Calculated properties

Task: estimate the hybrid DFT (HSE06) result for NaAgGeO3 (space group P212121).
Answer: computed Eg^dir 3.13 eV and computed Eg (with SOC) 2.82 eV

Task: estimate the DFT (r2SCAN) result for RbK3(TeO3)2 (space group P-3).
Answer: net magnetization 0.00 Bohr magnetons per atom

Task: estimate the DFT (r2SCAN) result for tetragonal LaAu2Si2 (space group I4/mmm, #139).
Answer: V/N 19.6 Å^3/atom
As measured, it has a volume of 19.15 Å³/atom (diffraction).

Task: estimate the DFT (r2SCAN) result for Ba4PtO6 (space group R-3c).
Answer: modulus of rigidity (G) 39 GPa and elastic modulus 102 GPa

Q: What does DFT (r2SCAN) give for chalcopyrite GaAlAs2 (space group I-42d)?
A: The E_f is -0.54 eV atom⁻¹.

Task: estimate the DFT (r2SCAN) result for tetragonal ScV2O4 (space group I41/amd, #141).
Answer: V/N 11.2 Å^3/atom

Q: What does r²SCAN+D4 give for triclinic Ag4Ta7NbF48 (space group P1, #1) (remark: the magnetic order is undecided)?
A: The largest atomic magnetic moment is 0.63 Bohr magnetons and the μ_0M_s is 0.05 T.

Q: What does DFT (r2SCAN) give for cubic MoSI (space group F-43m, #216)?
A: The bulk modulus K is 49 GPa.

Q: What does r²SCAN+rVV10 give for a (310)-oriented orthorhombic Bi2SiO5 surface (space group Cmc21, #36)?
A: The semilocal EA is 3.55 eV and the ionization energy (IE) calculated with a semilocal XC functional is 6.83 eV.

Q: What does r²SCAN+D4 give for trigonal HfTa2Te6 (space group P-31m, #162)?
A: The computed VBM–CBM gap is 0.00 eV.

Task: estimate the DFT (r2SCAN) result for orthorhombic La8Ir24Ga15As (space group Cmm2, #35).
Answer: modulus of rigidity (G) 92 GPa and elastic modulus 236 GPa

Task: estimate the HSE06, as a correction to r²SCAN+rVV10 result for a (010)-oriented monoclinic CdZn2Te3 surface (space group Cc, #9).
Answer: ionization energy (HSE06) 5.61 eV and EA (HSE06, most stable surface) 3.47 eV